We ran HSEsol on SnSb2Te4 (space group R-3m) and found that its calculated smallest direct gap is 0.244 eV. When a 2D form of rhombohedral graphite (carbon) (3 layers thick) is calculated with GGA-PBEsol (remark: doubtful: it includes the strain energy of another functional's geometry), the cleavage energy is 0.01 J/m2. We ran GGA-PBE on SiGe (space group Pm) and found that its mean distance from Ge to its 4 nearest neighbours is 2.444 Å. We ran rev-vdW-DF2 on a 2D form of SnGeSeTe (space group Pmc21) (2 layers thick) (remark: doubtful) and found that its cleavage energy is 0.49 J/m2. When a 2D form of ordered In0.5Ga0.5Te is calculated with LDA (remark: doubtful), the electron affinity is 4.42 eV. We ran GGA-PBEsol on Zr4CN3 (space group Pm-3m) and found that its energy of formation is -1.74 eV/atom. When KRb3SeS4 (space group R3m) is calculated with GGA-PBE (remark: doubtful: the cell and its end members may not have kept one structure), the energy of mixing from Rb4SeS4 and K4SeS4 in the P-43m structure is 2.545 meV/atom. We ran GGA-PBE on the (0001) surface plane of In (indium) (space group P63/mmc) (d_slab = 19.4 Å) and found that its mean distance to the nearest neighbour is 3.343 Å, its distance between the film's outermost nuclei is 16.36 Å and its shortest distance between two atoms is 3.319 Å. We ran revTPSS on a neutral Sn vacancy in MgCu4Sn (space group F-43m) (24-atom cell, from the pure elements) (remark: doubtful: it includes the strain energy of another functional's geometry) and found that its defect formation energy is 2.79 eV. We ran GGA-PBEsol on cerium hafnium nitride (CeHfN2) (space group P4/mmm) and found that its lattice constant a is 3.363 Å, its lattice constant c is 4.738 Å, its density is 10.74 g/cm³, its mean distance to the nearest neighbour is 2.369 Å and its shortest distance between two atoms is 2.369 Å. We ran r²SCAN on the (010) surface plane of scandium indium aluminum nitride (ScIn2AlN4) (space group Cm) (d_slab = 5.1 Å) and found that its ionization energy is 4.94 eV. We ran PW91 on the (100) surface plane of titanium tantalum silicide (TiTaSi2) (space group Immm) (d_slab = 7.1 Å) and found that its calculated band gap is 0.00 eV. When the (11-20) surface plane of Al2CO (aluminum monoxycarbide) (space group P-6m2) (d_slab = 8.6 Å) is calculated with optB88-vdW, the electron affinity is 3.10 eV. When the (010) surface of TiSi (space group Cmmm) (10.3 Å film) is calculated with PET-OMat-S (machine-learned potential), the surface energy is 1.03 J/m2. When BaPbBiSbS6 (space group Cm) is calculated with vdW-DF-cx, the volume is 26.7 Å³/atom. When the (110) surface plane of ordered Ge0.5Si0.5O2 (space group C2221) (d_slab = 10.0 Å) is calculated with GGA-PBEsol, the ionization energy is 8.08 eV. We ran rev-vdW-DF2 on a film, in (100) orientation, of SnP (tin monophosphide) (≈12-Å-thick layer) and found that its work function is 4.77 eV. When a 2D form of ordered Zr0.5Ti0.5Se2 (space group P2/m) (2 layers thick) is calculated with PBE+D3(BJ), the mean distance to the nearest neighbour is 2.587 Å, the height between the outermost atoms is 9.207 Å and the mean spacing of the layers is 5.988 Å. We ran r²SCAN on F substituting for O (3-fold site) in Sr2HfSnO6 (space group C2/m) (16.7% F) and found that its lattice constant a is 10.43 Å, its lattice constant b is 5.851 Å, its lattice constant c is 5.858 Å, its mean distance from the doped site to its 2 nearest neighbours is 2.307 Å and its change in volume per atom is 9.133 %. We ran HSE06@PBE on a 2D form of Sn3Se2S4 (space group P-1) (layer number N = 1) and found that its calculated smallest direct gap is 2.360 eV. We ran GGA-PBEsol on lead cadmium tin sulfide (PbCd2Sn2S5) (space group I4/mmm) and found that its calculated band gap is 0.00 eV. We ran LAK on the (110) surface plane of rock-salt cadmium oxide (d_slab = 11.7 Å) and found that its work function is 4.99 eV. We ran r²SCAN on ordered Al0.75Ga0.25P (space group Pm) and found that its shear modulus (Hill average) is 51.58 GPa, its Young's modulus (Hill average) is 129.9 GPa, its Poisson's ratio (Hill average) is 0.259, its Vickers hardness (empirical estimate) is 7.789 GPa, its longitudinal speed of sound in a polycrystal is 7.550 km/s and its transverse speed of sound in a polycrystal is 4.307 km/s. We ran GGA-PBE on ZnCdSiGeO6 (space group R3) and found that its hole mass (harmonic mean over directions) is 1.913 m_e. When calcium nickel phosphide (CaNi2P2) (space group I4/mmm) is calculated with GGA-PBEsol, the lattice constant a is 3.865 Å and the lattice constant c is 9.257 Å. Measurements on it find a = 3.916, c = 9.363 Å. We ran WC on Ta(W) in lithium titanium tungsten oxide (Li2TiWO6) (space group R3) (1 out of 4) (remark: doubtful: it includes the strain energy of another functional's geometry) and found that its substitution energy is -0.11 eV. We ran PBE+rVV10L on SnGeSi14 (space group Cm) (remark: doubtful: the gap is so narrow that the bands may be inverted) and found that its mean electron mass is 0.27 m_e. We ran r²SCAN+rVV10 on neutral V(H) in LiH (lithium hydride) (space group R-3m) ((111) biaxial strain ε = -2.4%, 54-atom cell, H-rich limit) (remark: doubtful: it includes the strain energy of another functional's geometry) and found that its defect formation energy is 1.58 eV. We ran LDA on a neutral In vacancy in YSc2InN4 (space group I-4m2) (under -0.75% of biaxial strain in the (001) plane, 40-atom cell) (remark: doubtful: the moment doesn't fit the electron count, so bands are partly filled on this k-mesh) and found that its calculated widest gap near the Fermi level is 0.660 eV and its calculated gap between filled and empty levels is 0.000 eV. We ran GGA-PBEsol on CuNiSn8 intermetallic (space group C222) and found that its density is 7.827 g/cm³, its mean distance to the nearest neighbour is 2.702 Å, its lattice constant a is 6.286 Å, its lattice constant b is 11.50 Å, its lattice constant c is 6.294 Å and its mean distance from Cu to its 8 nearest neighbours is 2.764 Å. When the (010) surface plane of RuRhCoAl3 intermetallic (space group Amm2) (d_slab = 6.2 Å) is calculated with r²SCAN, the work function is 4.77 eV. When the (110) surface plane of Au (gold) (space group Im-3m) (d_slab = 9.2 Å) is calculated with GGA-PBEsol, the work function is 5.26 eV. Measurements on Au (fcc, Fm-3m) find a work function of 5.2 eV (single crystal, (110) face).